Computed values

| Compound | Space group | Theory | Result | measured |
|---|---|---|---|---|
| Gd3O2NH2 | R3m, #160 | GGA-PBE | density 7.92 g/cm^3; ΔE vs. competing phases 27 meV/atom; E_coh 5.42 eV/atom | - |
| HfBeZn | Immm, #71 | the learned potential PET-MAD, at its own relaxed structure and not DFT's | volume after relaxation with a machine learning potential 14.64 Å3/atom; E_f (MLIP energies, MLIP-relaxed geometries) -0.242 eV/atom; MLIP energy above competing phases (MLIP-relaxed structures) 20 meV/atom | - |
| thallium(I) perrhenate (TlReO4) | I41/a, #88 | r²SCAN | calculated energy gap 3.37 eV | - |
| CrNi3B5 | Cmcm, #63 | r²SCAN | largest local moment 1.72 Bohr magnetons; J_s 0.00 T; magnitude of the spin polarization at the Fermi level 0.0 %; energy of the lowest non-ferromagnetic order relative to the ferromagnetic state -57 meV per magnetic atom | - |
| HoOF | R-3m | r2SCAN+rVV10 | formation energy from the elements -4.34 eV/atom | formation enthalpy = -1220 kJ/mol, or -4.21 eV/atom (powder, 298 K, oxide melt drop solution calorimetry) |
| yttrium platinum antimonide (YPtSb) | F-43m, #216 | HSE | calculated minimum vertical gap between the valence and conduction bands 0.79 eV | band gap = 0.16 eV (high-temperature resistivity) |
| NiUS3 | Pnma, #62 | r²SCAN | volume per atom 18.6 Å3/atom | - |
| hexagonal antiperovskite caesium auride oxide | - | GGA-PBE | formation energy from the elements -0.76 eV/atom | - |
| Nb5NiAuAl | Fmmm | r²SCAN | density 9.25 g/cm^3; ΔE vs. competing phases 58 meV/atom; E_coh 5.67 eV/atom; electronic density of states at the Fermi level N(E_F) 0.88 per eV per atom | - |
| Cs3CuAu2Sb2 | C2/m, #12 | r2SCAN+rVV10 | formation energy from the elements -0.47 eV/atom | - |
| NaCuBe2As2 | P4/nmm, #129 | HSEsol | net spin moment 0.00 μB per atom | - |
| stannite Cu2HgSnSe4 | I-42m | r2SCAN+rVV10 | bulk modulus B_0 63 GPa | - |
| LiAgCuF4 | I-4, #82 | r²SCAN | net spin moment 0.00 μB per atom | - |
| sodium beryllium phosphate (NaBePO4) | Cm, #8 | HSE | calculated energy gap 6.79 eV | - |
| Co3Ni | Pnma, #62 | r²SCAN | volume per atom 10.6 Å3/atom | - |
| strontium dioxide (SrO2) | I4/mmm, #139 | G0W0@r2SCAN | calculated minimum direct gap minus fundamental gap from G0W0, excluding exciton binding 0.00 eV | - |